Simulation summary

We ran PBEsol on ScIrCoIn (F4̄3m) and found that its mean atomic volume is 15.4 Å3/atom.
We ran vdW-DF-C09 on LaPt₃Al₂ (P6/mmm) and found that its mean atomic volume is 18.0 Å3/atom.
We ran r2SCAN on KClF₆ (R3̄) (+0.75% uniaxial deformation along [112̄0]) and found that its mean atomic volume is 14.1 Å3/atom.
We ran PBEsol on Ba₂MgS₂Br₂ (I4/mmm) ((100) plane strained biaxially by -2%) and found that its mean atomic volume is 27.5 Å3/atom.
We ran PBEsol on CdLaY (Cmcm) and found that its mean atomic volume is 28.6 Å3/atom.
When LaNiBi (P6₃/mmc) is calculated with HSE06, the mean atomic volume is 24.7 Å3/atom.
We ran PBEsol on MgCdHg₂S₄ (I4̄2m) and found that its mean atomic volume is 24.5 Å3/atom.
When Au₂HgGeTe₄ (I4̄2m) is calculated with vdW-DF, the mean atomic volume is 34.8 Å3/atom.
We ran HSE06 on Fe2GaGe (Fm-3m) and found that its mean atomic volume is 11.3 Å3/atom.
When Y3IrZn2 (P4/mmm) is calculated with WC, the mean atomic volume is 21.0 Å3/atom.
We ran r2SCAN on Cs₂LiInCl₆ (P3̄m1) and found that its mean atomic volume is 29.1 Å3/atom. As measured, Cs2LiInCl6 (R-3m) has a volume of 28.02 Å³/atom (diffraction).
We ran SevenNet-0 (machine-learned potential) on NiAu2Zn3 (P4/mmm) (remark: doubtful: it relaxed to a cell whose proportions differ from the given one's by over 8%) and found that its mean atomic volume is 14.8 Å3/atom.
We ran PBEsol on SrNiF6 (R-3) and found that its mean atomic volume is 13.5 Å3/atom. Measurements on SrNiF6 (R-3m) find a volume of 12.02 Å³/atom (diffraction).
We ran PET-OMat-S (machine-learned potential) on TiSi₃Ge₄ (Pm) and found that its mean atomic volume is 19.8 Å3/atom.
We ran PBEsol on zircon-type lutetium orthovanadate (I4₁/amd) and found that its mean atomic volume is 12.6 Å3/atom. Experimentally, it has a volume of 12.80 Å³/atom (298 K, diffraction).
We ran PET-OMAD-S+D3(BJ) (machine-learned potential) on ClBr (P2₁/c) and found that its mean atomic volume is 27.6 Å3/atom.
We ran r2SCAN on Sr2MgGa7 (C222) and found that its mean atomic volume is 21.4 Å3/atom.
We ran MACE-MPA-0 (machine-learned potential) on KAgZn₃O₄ (Cm) and found that its mean atomic volume is 14.3 Å3/atom.
We ran r2SCAN on SrBe₂PAs (I4mm) and found that its mean atomic volume is 17.7 Å3/atom.
We ran PBEsol on ZrCoNiSi₂ (I4̄m2) and found that its mean atomic volume is 13.3 Å3/atom.
When silver aluminum selenide (P3m1) ((0001) plane strained biaxially by -1%) is calculated with OFR2, the mean atomic volume is 20.7 Å3/atom. Experiment gives unstrained AgAlSe2 (I-42d) a volume of 23.83 Å³/atom (diffraction).
When LaNiSb2 (P4/nmm) (+1% biaxial strain in the (110) plane) is calculated with r2SCAN, the mean atomic volume is 24.9 Å3/atom.
We ran r2SCAN on BeAl₂Te₃Se (P1) (+1.5% uniaxial deformation along [100]) and found that its mean atomic volume is 27.7 Å3/atom.
We ran PBEsol on ordered Ga₀.₂₅Al₀.₇₅N (R3̄m) ((0001) plane strained biaxially by -1%) and found that its mean atomic volume is 8.4 Å3/atom.
When WCr₂ (Fd3̄m) is calculated with HSE06, the mean atomic volume is 12.7 Å3/atom.
We ran PBEsol+D3 on Rb₂Mg₂AsSb (P4mm) and found that its mean atomic volume is 29.9 Å3/atom.
We ran PET-MAD-S 1.6 (machine-learned potential) on Ta₂ZnGa₃ (R3̄m) and found that its mean atomic volume is 15.0 Å3/atom.
We ran optB88-vdW on zinc-blende magnesium selenide (F4̄3m) and found that its mean atomic volume is 27.1 Å3/atom.
When MgTiRhIn (F-43m) is calculated with HSE06, the mean atomic volume is 16.4 Å3/atom.
We ran GFN1-xTB (tight binding) on SnSiGe2 (Pmm2) (at 1.5 GPa) and found that its mean atomic volume is 25.0 Å3/atom.
When Cd₂ZnSe₂Te (I4̄m2) is calculated with HSE06, the mean atomic volume is 28.8 Å3/atom.
When CaMg₂Ag₃ (P4/mmm) is calculated with PET-OMat-S (machine-learned potential), the mean atomic volume is 20.9 Å3/atom.